formula  symmetry  measured  theory  volume [A^3/atom]
MnTa3Se8  No. 44  -  r²SCAN+rVV10  22
Cd3NpO6  R-3  -  r²SCAN  14
ScCu2  No. 74  -  r²SCAN  15
LiMgZr  No. 129  -  r²SCAN  22
calcite-type InBO3  No. 167  volume 10.36 Å³/atom (296 K, diffraction)  HSE  10
Ag3AuTe2  I4132  volume 23.37 Å³/atom (diffraction)  r²SCAN  24
SrV2O6  No. 62  volume 12.49 Å³/atom (diffraction)  r²SCAN  12
LuHf4N5  I4/m  -  r²SCAN  12